Calculated properties

Task: estimate the PBEsol result for LuGe2 (space group No. 63).
Answer: net spin moment 0.00 μB per atom

Task: estimate the r²SCAN, with independent particles result for Mn2Pd4AlSn (space group R-3m) (gap: HSE06).
Answer: layer thickness d (OD = 3, λ = 193 nm) 65 nm, Re(ñ) of the film at 193 nm 1.60 and k_film(193 nm) 1.68

Task: estimate the revTPSS result for V5Cr (space group No. 65).
Answer: volume per atom 12.7 Å3/atom

Q: What does r²SCAN+rVV10 give for the (100) surface of SrWN3 (space group No. 14)?
A: The surface energy γ is 0.99 J/m2.

Q: What does PBEsol give for IrAl2Si2 (space group C2/m)?
A: The frequency shift per unit pressure of the highest Gamma-point phonon is 5.29 cm⁻¹ per GPa, the mode Grüneisen parameter γi for the highest zone-centre optical mode is 1.76, the dω/dP of the highest Raman-active mode is 5.29 cm⁻¹ per GPa, the min. mode Gruneisen parameter at Γ (wavenumbers over 50 cm⁻¹) is 0.05, the bulk modulus under hydrostatic pressure is 144 GPa and the highest Γ-point phonon frequency without LO–TO splitting is 434 cm⁻¹.

Task: estimate the r²SCAN result for Ti10Ga3As3 (space group No. 189).
Answer: shear modulus 82 GPa and modulus of elasticity in tension 206 GPa

Task: estimate the r²SCAN result for Mg2RuH6 (space group No. 225).
Answer: volume per atom 8.0 Å3/atom

Q: What does r²SCAN give for β-Ca3Al2N4?
A: The volume per atom is 13.2 Å3/atom.
Experiment gives it a volume of 13.42 Å³/atom (293 K, diffraction).

Task: estimate the r²SCAN+U result for double perovskite Tb2NiMnO6 (remark: without scattering by spins).
Answer: κph,a (300 K, r2SCAN+U BTE) 7.17 W m-1 K-1, lattice thermal conductivity along the b axis at 300 K (BTE, r2SCAN+U) 6.91 W m-1 K-1, κL along c at 300 K (r2SCAN+U, phonon BTE) 7.55 W m-1 K-1, lattice thermal conductivity along the most conductive direction at 300 K (BTE, r2SCAN+U) 8.14 W m-1 K-1 and directionally averaged isotopically pure lattice thermal conductivity κ_lat at 300 K from the Boltzmann transport equation with r²SCAN+U 7.41 W m-1 K-1

Q: What does r²SCAN+rVV10 give for CuMg2GaS4 (space group No. 121)?
A: The mass density is 3.16 g/cm3, the decomposition energy ΔEd (compound minus competing phases) is 53 meV/atom and the cohesive energy Ec is 4.03 eV per atom.

Q: What does PBEsol give for Sr2PtIn3 (space group No. 8)?
A: The phonon-limited electrical resistivity at 300 K in the lowest-resistivity direction is 25.78 uOhm cm, the resistivity anisotropy ρ_max/ρ_min is 2.51, the resistivity due to phonon scattering at 77 K, calculated with Ziman's formula is 7.29 uOhm cm, the relative temperature coefficient of the electron-phonon resistivity, d(ln ρ)/dT, at 300 K is 0.342 % per K, the Drude scattering time τ at 300 K is 13.8 fs and the DFT-PBEsol intraband plasma frequency is 3.25 eV.

Q: What does PBEsol give for Zr5N6 (space group No. 12)?
A: The electrical resistivity of a square nanowire 8 nm wide at 300 K is 47.3 uOhm cm.